At the hybrid DFT (HSE06) level, a neutral S monovacancy (site 2 of 5) in ordered MgPb2S2.5Se0.5 (Pmm2) (cell size N_atoms = 24) shows a calculated largest energy gap near the Fermi level of 0.559 eV and a calculated energy of the lowest unoccupied state relative to the highest occupied state of 0.559 eV.
According to hybrid DFT (HSE06), an In-for-Zn substitution (site 2 of 2) in ordered Cd0.25Zn0.75Se (Pmm2) (substituted fraction x = 1/12) has a calculated largest energy gap near the Fermi level of 1.716 eV and a calculated energy of the lowest unoccupied state relative to the highest occupied state of 0.000 eV. When Cd0.25Zn0.75Se (alloy, F-43m) is measured, the band gap is 2.46 eV (film, 15 K, photoluminescence).